{"compound": "RbNiBr3", "space_group": "P6_3/mmc", "method": "r²SCAN+U+rVV10", "volume [Å³/atom]": 28.4, "measured": "volume = 28.40 Å³/atom (diffraction)"}
{"compound": "CoPdO2 delafossite", "method": "r2SCAN", "volume [Å³/atom]": 10.2}
{"compound": "Bi2SeS2", "space_group": "R-3m", "method": "r²SCAN+rVV10", "volume [Å³/atom]": 27.1}
{"compound": "6R-TaSe2", "space_group": "R3m", "method": "r²SCAN+rVV10", "volume [Å³/atom]": 22.1, "measured": "TaSe2 (P63/mmc): volume = 21.67 Å³/atom (diffraction)"}
{"compound": "ZrPdAs", "space_group": "P-62m", "method": "r2SCAN", "volume [Å³/atom]": 17.3, "measured": "ZrPdAs (Pmmn): volume = 16.72 Å³/atom (diffraction)"}
{"compound": "Zn2Si2As3P", "space_group": "C2", "method": "r2SCAN", "volume [Å³/atom]": 20.8}
{"compound": "KNpO2(NO3)3", "space_group": "C2/c", "method": "r2SCAN", "volume [Å³/atom]": 14.3}
{"compound": "MgZnTe2", "space_group": "Pmn2_1", "method": "r²SCAN+rVV10", "volume [Å³/atom]": 30.7}
{"compound": "Al2CO", "space_group": "Pna21", "method": "r2SCAN", "volume [Å³/atom]": 11.1}
{"compound": "AgMoO3F", "space_group": "P21/m", "method": "r2SCAN", "volume [Å³/atom]": 14.1}
{"compound": "Mg3V2O8", "space_group": "R-3m", "method": "r2SCAN", "volume [Å³/atom]": 10.9}
{"compound": "SrGaAsO", "space_group": "P63mc", "method": "r2SCAN", "volume [Å³/atom]": 20.7}
{"compound": "SrZnCoF6", "space_group": "P-31c", "method": "r²SCAN+U", "volume [Å³/atom]": 14.2}
{"compound": "CuPtRhS4", "space_group": "Imma", "method": "r2SCAN", "volume [Å³/atom]": 17.3}
{"compound": "NiIn2S4", "space_group": "Imma", "method": "r2SCAN", "volume [Å³/atom]": 20.9}
{"compound": "Sr2ZnP2", "space_group": "Cmc2_1", "method": "r²SCAN+rVV10", "volume [Å³/atom]": 25.0}